We ran DFT-HSE06 on Na2ZrSiO5 [No. 14] and found that its calculated band gap Eg is 5.7 eV.

We ran DFT-PBEsol on C15 LaRu2 [No. 227] and found that its ρ_calc is 10.32 g/cm³, its E_hull (compound itself excluded from the hull) is 52 meV per atom and its electronic density of states at the Fermi level N(EF) is 1.27 per eV per atom.

We ran r²SCAN+rVV10 on Cs3Te2S [No. 157] and found that its calculated band gap Eg is 0.9 eV.

When a neutral Te vacancy in AlGeTe3 [No. 162] is calculated with r²SCAN+rVV10, the vacancy-induced Δμ_tot is 0.00 μ_B.

We ran DFT-r2SCAN on a (010)-oriented Cu2CdGeTe3S surface [No. 8] (remark: on (010), next to Cu) and found that its r2SCAN activation energy for dissociation of adsorbed H2 is 0.74 eV, its H2 dissociation barrier starting from the gas-phase molecule at the r2SCAN level is 0.661 eV and its r2SCAN transition-state energy for H2 dissociation is 0.66 eV.

We ran DFT-HSE06 on stillwellite-type LaGeBO5 [No. 144] and found that its calculated band gap Eg is 6.1 eV.

We ran the study of doping limits (r²SCAN, against HSE06's band edges) on CsCl-type CsAu and found that its n-type doping limit below the CBM is -1.56 eV and its p-type pinning energy relative to the VBM is 1.05 eV.

We ran r²SCAN+rVV10 on a (110)-oriented A15 V3Ir surface [No. 223] and found that its workfunction is 4.2 eV.

We ran r²SCAN+rVV10 on sulvanite-type Cu3TaTe4 and found that its ΔHf is -0.3 eV atom⁻¹.

We ran DFT-r2SCAN on Ta4Ni9Cu3 [No. 25] and found that its shear modulus of elasticity is 82 GPa and its Young's modulus E is 219 GPa.

When Sb on Ge's site in rutile GeO2 [P42/mnm] is calculated with the study of a defect (r²SCAN, against HSE06's band edges), the defect formation energy for a midgap Fermi level, minimized over the allowed atomic chemical potentials is -0.12 eV.

We ran DFT-r2SCAN on sillenite-type Bi12GeO20 and found that its ρ_calc is 9.10 g/cm³, its E_hull (compound itself excluded from the hull) is -19 meV per atom and its E_coh is 4.03 eV atom⁻¹. Experimentally, it has a density of 9.232 g/cm³.

When Sc5S7 [C2/m] is calculated with r²SCAN+rVV10, for its lowest face, the surface energy is 0.71 J/m^2 and the Φ is 3.96 eV.

When Ca4CoO6 [No. 167] is calculated with r²SCAN (on a learned potential's structures, which DFT didn't relax again where its forces were small, with any size correction from that potential's own relaxations), the V_O hopping barrier E_mig for the easiest percolating pathway is 0.67 eV.

We ran DFT-HSE06 on Ra3Y(BO3)3 [No. 148] and found that its calculated band gap Eg is 5.8 eV.

We ran DFT-r2SCAN on a (150)-oriented Y2Pd4Zn3 surface [No. 64] and found that its E_surf is 1.4 J/m^2.

When Ba7ScTa16O48 [No. 162] is calculated with r²SCANh, the ρ_calc is 7.07 g/cm³ and the E_hull (compound itself excluded from the hull) is 65 meV per atom.

We ran DFT-r2SCAN on NeTa54 [No. 115] (spin-paired calculation) and found that its ρ_calc is 16.40 g/cm³, its E_coh is 7.69 eV atom⁻¹ and its electronic density of states at the Fermi level N(EF) is 1.118 per eV per atom.

When a (10-1)-oriented Mo3I8 surface [No. 14] is calculated with r²SCAN+rVV10, the E_surf is 0.2 J/m^2.

We ran DFT-r2SCAN on Ti6Ga2O [No. 225] and found that its shear modulus of elasticity is 60 GPa and its Young's modulus E is 159 GPa.

We ran DFT-r2SCAN on BaPb3 [No. 194] and found that its volume per atom is 34 Å³/atom.

When LiCo5Al6 [No. 65] is calculated with DFT-r2SCAN, the ΔHf is -0.4 eV atom⁻¹.

We ran r²SCAN+rVV10 on a (121)-oriented Ba2Sb2O7 surface [No. 74] (remark: may be polar) and found that its E_surf is 1.4 J/m^2.

When beta-SiC is calculated with DFT-r2SCAN, the K0 is 227 GPa. When it is measured, the bulk modulus is 220 GPa (β).

We ran harmonic phonons (r²SCAN+U+rVV10, with PBEsol+U's Born charges) on Hg2NpO4 [No. 12] and found that its softest zone-centre optic mode frequency (r²SCAN+U, negative when imaginary) is 43 cm^-1, its r2SCAN+U wavenumber of the highest optical mode at Γ excluding the non-analytical term is 646 cm^-1, its lowest vibrational frequency among modes that double the unit cell (r2SCAN with Hubbard U, negative for an unstable mode) is -203 cm^-1, its largest imaginary phonon frequency (r2SCAN+U, reported as negative, 0 if none) is -203 cm^-1 and its maximum phonon frequency (r2SCAN+U) is 802 cm^-1.

We ran DFT-r2SCAN on TaV2 Laves phase [No. 227] and found that its shear modulus of elasticity is 31 GPa and its Young's modulus E is 89 GPa. Experiment gives it a shear modulus of 47.8 GPa (10 K, resonant ultrasound spectroscopy). Experiment gives TaV2 (alloy, Im-3m) a Young's modulus of 143.8 GPa (295 K, resonant ultrasound spectroscopy).

We ran r²SCAN, against HSE06's band edges on interstitial Zn in La2Mo2O9 [No. 1] and found that its energy separation between the deepest defect level and the nearest band edge is 1.26 eV.

When a (112)-oriented NaAu2Al2 surface [No. 129] is calculated with DFT-r2SCAN, the workfunction is 4.0 eV.

We ran DFT-HSE06 on SrGaAlS4 [No. 125] and found that its calculated minimum direct band gap is 4.10 eV.

When Sc11W12MoO48 [P2/m] is calculated with r²SCAN+U, the volume per atom is 12 Å³/atom.

When CaAl2S4 [No. 164] is calculated with r²SCAN+rVV10, the magnetic moment is 0.0 μB/atom.

We ran DFT-HSE06 on BaCu6Ge2S8 [No. 57] and found that its volume per atom is 19 Å³/atom.